Simulation summary

* Ba6Pt2Au in P-31m: PBEsol incompressibility 14 GPa
* Sc5Te3 in P63/mcm: PBEsol DOS within ~0.4 eV of E_F 0.853 states/eV per atom
* Al2GaPSb2 in Cm: HSE06 m_e* 0.25 mₑ
* Rh3Ti in Pm-3m, Hf substitutional on Ti, 1 in every 8 substituted: LDA (remark: doubtful: it includes the strain energy of another functional's geometry) ΔE_sub -0.36 eV
* ordered GaAs0.5Sb0.5 (100) surface in P21, film 11.4 angstroms in thickness: v2-sregTM calculated E_g 0.00 eV [observed: bulk GaAs0.5Sb0.5 (alloy, F-43m): band gap = 0.81 eV]
* ZnAu2PtSc4 in R-3m: PBEsol lowest ω_opt(Γ) (< 0 if imaginary) 30.46 cm^-1
* MoP in P-6m2: PBEsol+DMFT long-time d-shell moment in the paramagnet (maximum over sites) 0.056 Bohr magnetons, largest instantaneous d-shell magnetic moment 1.716 Bohr magnetons, m*/m_band 1.090
* SnZrS2Se2 in Cm, neutral S-on-Sn antisite defect, vs. pure elements, 24 atoms/cell: PET-OMAD-S (machine-learned potential) formation energy 2.11 eV
* GaCuOS (001) surface in P21/c, film 8.8 angstroms in thickness: PBEsol conduction band minimum below the vacuum level 3.94 eV
* CaSnO3 in R-3, Se substituting for Sn, 1 in 6: evGW0@r²SCAN calculated maximum bandgap in the neighbourhood of the Fermi energy 4.135 eV, calculated energy separation between the highest filled and lowest empty states 4.135 eV [observed: undoped CaSnO3 (R-3): band gap = 4.4 eV (powder, optical absorption)]
* Ni4Co2Hf3Si6 in C2/m: r2SCAN DOS within ~0.4 eV of E_F 0.396 states/eV per atom, spin polarization near E_F -6.87 %, largest atomic spin magnetic moment 1.015 Bohr magnetons
* γ-Ti3O5 in C2/c, B substituting for O (site 1 of 3), 1 in 20: GFN1-xTB (tight binding) DOS within ~0.4 eV of E_F 1.467 states/eV per atom
* InAu2Sb in Pm: TM calculated E_g 0.00 eV
* In4SnMgSe8 in R3m, neutral Sn-on-Se antisite defect (next to 3 In and 1 Mg), periodic cell with 28 atoms: r²SCAN+SOC DOS within ~0.4 eV of E_F 0.261 states/eV per atom
* Zr2VTe6 in C2/m, sheet, 1 layer: HSE06+D3(BJ) vacuum work function 5.50 eV
* Ni4ZrP2 in P42/mnm, Nb substitutional on Zr, 1 in every 4 substituted: rev-vdW-DF2 (remark: doubtful: the average over energy may be far from the value at the Fermi level itself, and can even change the other way) DOS within ~0.4 eV of E_F 0.711 states/eV per atom
* RhPSe in P213: BEEF-vdW enthalpy of formation -0.58 eV per atom
* Y2Au2Sn in P42/mnm, (100) surface, 11.7 Å film: r2SCAN (remark: doubtful) DOS within ~0.2 eV of E_F 0.573 states/eV per atom
* HfAs in Cmcm, (001) surface, 4.4 Å film: r²SCAN+SOC ionisation energy 4.17 eV
* ordered Sn0.1Ge0.8Si0.1 in R3m, C substitutional on Ge (site 4 of 8), 1 in every 24 substituted: PBEsol (remark: doubtful: it relaxed to a cell whose proportions differ from the given one's by over 8%) DOS within ~0.4 eV of E_F 0.117 states/eV per atom
* B2CS (110) surface in I-42d, film 5.8 angstroms in thickness: MVS ionisation energy 5.58 eV
* SnTi2Mg in P4/mmm, In substitutional on Mg, 1 in every 8 substituted: vdW-DF2 DOS within ~0.4 eV of E_F 1.014 states/eV per atom
* VNa2KO4, (100)-oriented film, thickness t ≈ 14 Å (ordered-cell indices): LDA conduction band minimum below the vacuum level 3.05 eV
* Zr2AuZn in P4/mmm: PBEsol average volume per atom 18.4 Å³/atom